DFT results

compound & space group & case & method & remark & work function φ [eV] & measured \\
\hline
LiPd & P$\bar{6}$m2 & (11$\bar{2}$0) face, 8.2 Å film & DFT (PBEsol) & - & 3.7 & - \\
VSe2 & P-3m1 & sheet, 4 layers & PBE+D3(BJ) & not the ground state & 5.0 & VSe2 (P-3m1): work function = 5 eV (film, 1 layer, 300 K, synchrotron photoemission) \\
rock-salt zirconium nitride & Fm$\bar{3}$m & (001) face, 9.2 Å film & DFT (PBE) & - & 2.1 & ZrN (Fm-3m): work function = 3.9 eV \\
TaAsP & C2/m & (100) face, 4.0 Å film & DFT (PBEsol) & - & 5.2 & - \\
1T-chromium ditelluride & - & freestanding sheet, 2 layers & rev-vdW-DF2 & - & 5.2 & - \\
gallium bismuthide & P4/nmm & (001) face, 14.1 Å film & DFT (PBEsol) & - & 4.4 & - \\
fluorite-type nickel disilicide & - & (111) face, 6.3 Å film & DFT-LDA & - & 4.8 & NiSi2 (Fm-3m): work function = 5.03 eV \\
Ta$_{2}$Co & I4/mcm & (101) face, 5.8 Å film & DFT (PBE) & - & 4.2 & - \\
RbMnTe2 & I-4m2 & (100) surface, 8.6 Å film & DFT (PBEsol) & - & 4.0 & - \\
In$_{2}$B & Pnnm & (001) face, 9.5 Å film & RPBE+D3 & - & 4.0 & - \\
Y$_{2}$AlSnSi$_{2}$ & C2/m & (010) face, 6.2 Å film & revPBE & - & 3.4 & - \\
TiNbSi$_{4}$ & Amm2 & (010) face, 3.5 Å film & DFT (PBE) & - & 4.6 & - \\
1T-platinum diselenide & P$\bar{3}$m1 & freestanding sheet, 4 layers & DFT (PBE) & doubtful & 4.5 & - \\
tantalum monoboride & - & (001) slab, about 8 Å thick, with W for the outermost Ta & DFT (PBEsol) & - & 4.3 & - \\
HfNi$_{2}$Si$_{2}$ & I4/mmm & (100) face, 7.4 Å film & r2SCAN meta-GGA & - & 4.8 & - \\
Ag$_{2}$CuSn & P2$_{1}$/m & (010) face, 4.5 Å film & DFT (PBE) & - & 4.4 & - \\